Calculated properties

ZnIn₂O₄ (zinc indate) in Fd-3m, keeping the ZnGa₂O₄ lattice
functional: HSE06@PBE
calculated lowest direct band-gap energy E_dir: 4.030 eV

zincblende zinc telluride
functional: GW (G₀W₀@PBE)
calculated lowest direct band-gap energy E_dir: 2.270 eV
experiment: band gap = 2.26 eV

ZrPtGe in F-43m
functional: PBE0@PBE
calculated lowest direct band-gap energy E_dir: 3.102 eV

TiSiC₂ in P3m1, ε_[0001] = +2%, uniaxial
functional: HSE06
calculated lowest direct band-gap energy E_dir: 1.733 eV

cubic aluminum antimonide, +4.5% biaxial (001) strain at constant perpendicular cell length
functional: GW (G₀W₀@LDA)
calculated lowest direct band-gap energy E_dir: 1.141 eV
experiment: unstrained AlSb (F-43m): smallest direct gap = 2.3 eV (300 K)

B1 magnesium sulfide
functional: GW (G₀W₀@PBE)
calculated lowest direct band-gap energy E_dir: 5.231 eV

GaAlSb₂ in P-4m2
functional: PBEsol+D3(BJ)
calculated lowest direct band-gap energy E_dir: 0.612 eV

famatinite-type InGa₃P₄
functional: HSE06@PBE
calculated lowest direct band-gap energy E_dir: 2.147 eV

zincblende gallium arsenide in F-43m, -2% biaxial strain parallel to (001)
functional: PBE
calculated lowest direct band-gap energy E_dir: 0.159 eV
experiment: unstrained GaAs (sphalerite, F-43m): band gap = 1.43 eV (at Γ)

rocksalt sodium iodide, at a pressure of 0.5 GPa
functional: HSE06@PBE
calculated lowest direct band-gap energy E_dir: 4.741 eV
experiment: NaI (Fm-3m) at ambient pressure: band gap = 5.9 eV (300 K, Tl-activated scintillator)

half-Heusler TiNiSi
functional: TASK
calculated lowest direct band-gap energy E_dir: 1.832 eV

rhombohedral barium titanate
functional: LDA
calculated lowest direct band-gap energy E_dir: 2.372 eV
experiment: BaTiO3 (P4mm): smallest direct gap = 3.05 eV (298 K, optical absorption)

3C-silicon carbide in F-43m, +1% biaxial (001) strain at constant perpendicular cell length
functional: HSEsol
calculated lowest direct band-gap energy E_dir: 5.655 eV
experiment: unstrained SiC (3C, F-43m): smallest direct gap = 6.0 eV (298 K)

KLaO2 in R-3m
functional: LAK
calculated lowest direct band-gap energy E_dir: 4.263 eV

CdPdF₆ in R-3
functional: PBEsol
calculated lowest direct band-gap energy E_dir: 1.781 eV

NaYSe2 in R-3m
functional: LAK
calculated lowest direct band-gap energy E_dir: 3.415 eV

zinc-blende ZnS in F-43m, -1.2% biaxial strain in the (001) plane
functional: LDA
calculated lowest direct band-gap energy E_dir: 2.068 eV
experiment: ZnS (sphalerite, F-43m): band gap = 3.8 eV (p-type)

zinc aluminate spinel, +2.4% [001] uniaxial strain, lateral dimensions fixed
functional: PBEsol
calculated lowest direct band-gap energy E_dir: 3.802 eV

SrSe (strontium selenide) in Fm-3m, keeping the CaSe lattice
functional: HSE06@PBE
calculated lowest direct band-gap energy E_dir: 3.297 eV
experiment: unstrained SrSe (NaCl type, Fm-3m): smallest direct gap = 4.47 eV (single crystal, 2 K, direct gap at X point)

GaAlN2 in P4/mmm
functional: LDA
calculated lowest direct band-gap energy E_dir: 2.180 eV

PbCl₂ (lead chloride) in Fm-3m
functional: GW (G₀W₀@LDA)
calculated lowest direct band-gap energy E_dir: 5.543 eV
experiment: PbCl2 (orthorhombic, Pnma): band gap = 4.86 eV (5 K, from n=1 and n=2 excitons, assumed hydrogenic, exciton series)

NaCl-type potassium iodide
functional: GW (G₀W₀@PBE)
calculated lowest direct band-gap energy E_dir: 6.052 eV
experiment: band gap = 6.3 eV (rocksalt, 80 K, direct, Γ15(3/2)-Γ1 interband threshold, optical absorption)

rhombohedral aluminum carbide in R-3m, +1% biaxial (0001) strain at constant perpendicular cell length
functional: PBEsol
calculated lowest direct band-gap energy E_dir: 1.938 eV

calcite CaCO3 in R-3c, +1.6% biaxial strain in the (0001) plane
functional: PBEsol
calculated lowest direct band-gap energy E_dir: 5.130 eV